DFT results

Compound & Symmetry & Case & measured & Method & Remark & Result \\
\hline
Ba$_3$HfZr$_2$O$_9$ & P$\bar{3}$m1, #164 & - & - & GGA-PBEsol & - & low-frequency dielectric constant 62.8 \\
potassium tetrachloropalladate(II) (K$_2$PdCl$_4$) & P4/mmm, #123 & - & - & LAK & - & CBM effective mass 1.00 m₀ \\
CuGa$_3$Bi$_2$Se$_2$ & P$\bar{4}$m2, #115 & - & - & LDA & - & theoretical electronic band gap 0.00 eV \\
Ba4MgIn & P4/mmm & - & - & GGA-PBEsol & without LO-TO splitting & highest Γ-point phonon frequency 164 cm-1 \\
ordered Ca$_2$Ta$_{0.5}$Nb$_{0.5}$As$_3$ & C2, #5 & - & - & HSE & - & density of states within about 0.4 eV of the Fermi energy 0.109 states/eV per atom \\
YHBr2 & P63/mmc & +2.4% biaxial strain in the (0001) plane, other dimensions held & - & r2SCAN+D3(BJ) & without LO-TO splitting & highest Γ-point phonon frequency 1019 cm-1 \\
In2TaAlB8 & P6/mmm & - & - & rev-vdW-DF2 & - & average volume per atom 11.3 Å^3/atom \\
CaCu2P & I-4m2 & - & - & rev-vdW-DF2 & - & theoretical electronic band gap 0.00 eV \\
double perovskite NaLa$_2$TaO$_6$ & - & -2.4% biaxial strain in the (010) plane & - & HSE12s+SOC & - & theoretical electronic band gap 5.88 eV \\
BaSrAg$_2$S$_2$Se & Cm, #8 & at 3 GPa & - & HSE & - & theoretical electronic band gap 1.89 eV \\
Ag$_2$PbSeTe$_2$ & Cmc2$_1$, #36 & - & - & r²SCAN & without LO-TO splitting & highest Γ-point phonon frequency 157 cm-1 \\
Rh$_3$Al$_2$In & P4/mmm, #123 & - & - & r2SCAN+D3(BJ) & - & density of states within about 0.2 eV of the Fermi energy 0.276 states/eV per atom \\
NaAuF$_6$ & R$\bar{3}$, #148 & - & - & BEEF-vdW & - & ΔE$_f$ -1.50 eV atom⁻¹ \\
Li$_2$GeSe$_2$Te & Imm2, #44 & -1.5% biaxial strain in the (001) plane & - & GGA-PBEsol & - & lowest zone-centre optic mode frequency (negative when imaginary) 45.15 cm-1 \\
MgScCu$_4$ & F$\bar{4}$3m, #216 & +1% uniaxial strain along [111] & - & HSE & without LO-TO splitting & highest Γ-point phonon frequency 280 cm-1 \\
HfNb & Cmmm & - & - & GGA-PBEsol & - & lowest zone-centre optic mode frequency (negative when imaginary) -34.10 cm-1 \\
TiNb$_2$Ru$_3$ & P4/mmm, #123 & - & - & r2SCAN+rVV10 & - & density of states within about 0.4 eV of the Fermi energy 0.840 states/eV per atom \\
YSI & R$\bar{3}$m, #166 & - & - & r2SCAN+rVV10 & - & theoretical electronic band gap 2.74 eV \\
IrAg5 & Cmmm & - & - & GGA-PBEsol & - & Debye characteristic temperature from elastic data 235.9 K \\
ordered In$_{0.75}$Ga$_{0.25}$Te$_{0.25}$Se$_{0.5}$S$_{0.25}$ & Pm, #6 & - & - & DSH & - & theoretical electronic band gap 1.69 eV \\
CaSnSeTe & Pmm2, #25 & on the lattice of SrSnSeTe & - & HSE & - & theoretical electronic band gap 0.74 eV \\
Mg$_2$PN$_3$ & Cmc2$_1$, #36 & -0.5% uniaxial strain along [001] & - & BLYP & - & strain energy 0.146 meV per atom; uniaxial tensile stress (negative in compression) -0.722 GPa \\
MgGeN2 & I-42d & - & - & LDA & - & directionally averaged hole effective mass (harmonic mean) 0.565 m₀ \\
LaSc$_5$O$_9$ & Cm, #8 & -1.6% uniaxial strain along [010] & - & HSE & - & theoretical E$_g$ (direct) 4.905 eV \\
Cs$_2$AuCl & R3m, #160 & - & - & GGA-PBEsol & - & elastic constant C$_{33}$ 23.56 GPa; elastic constant C$_{44}$ 8.28 GPa; Poisson's ratio (Voigt–Reuss–Hill average) 0.319; longitudinal sound velocity v$_l$ (polycrystalline) 1.971 km/s; polycrystalline shear wave velocity 1.016 km/s; Debye characteristic temperature from elastic data 96.85 K \\
CaAuSb & P63mc & - & - & GAM & doubtful: this method may have relaxed the cell to another structure than the given one & density of states within about 0.2 eV of the Fermi energy 0.110 states/eV per atom; VRH shear modulus G 19.18 GPa; Hill-averaged Young's modulus 49.79 GPa; elastic constant C$_{11}$ 94.74 GPa; elastic constant C$_{12}$ 55.50 GPa; elastic constant C$_{13}$ 16.84 GPa \\
tialite (aluminum titanate) & - & -0.75% biaxial strain in the (100) plane & unstrained Al2TiO5 (Cmcm): refractive index = 2.025 (at 589 nm, least principal value) & r2SCAN+D3(BJ)-ATM & - & direction-averaged optical dielectric constant 3.848; static refractive index n(0) averaged over directions 1.962 \\
Mg$_2$ZnSTe$_2$ & Imm2, #44 & - & - & PBEsol+D3 & - & theoretical E$_g$ (direct) 1.769 eV \\
GdAsO4 & I41/amd & +3.38% shear strain between [110] and [001] & unstrained GdAsO4 (I41/amd): highest zone-centre phonon = 887 cm⁻¹ (polarised Raman) & GGA-PBEsol & without LO-TO splitting & highest Γ-point phonon frequency 849 cm-1 \\
yttrium niobate (YNbO$_4$) & P2/c, #13 & at 2.5 GPa & YNbO4 (C2/c) at ambient pressure: density = 5.52 g/cm³ & r²SCAN & - & unit cell dimension a 5.087 Å; b 5.390 Å; unit cell dimension c 5.291 Å; density 5.654 g cm⁻³; mean nearest-neighbour (NN) spacing 1.963 Å; shortest O–neighbor distance in the first coordination shell 1.855 Å \\
Mg$_5$CdTeS$_2$Se$_3$ & Pmm2, #25 & - & - & vdW-DF2 & - & energy relative to the composition-weighted average of Mg$_5$CdS$_3$Se$_3$ and Mg$_5$CdTe$_3$Se$_3$ in their Pmm2 forms 23.41 meV per atom \\
LaAuAs & P6$_3$/mmc, #194 & - & - & TM & - & average volume per atom 23.2 Å^3/atom \\